Computed values

| formula | symmetry | system | functional | mean atomic volume [Å³/atom] | expt. |
|---|---|---|---|---|---|
| ZnGeN2 | R3m | -0.8% biaxial strain in the (0001) plane | PBEsol | 11.4 | unstrained ZnGeN2 (Pna21): volume 11.40 Å³/atom (diffraction) |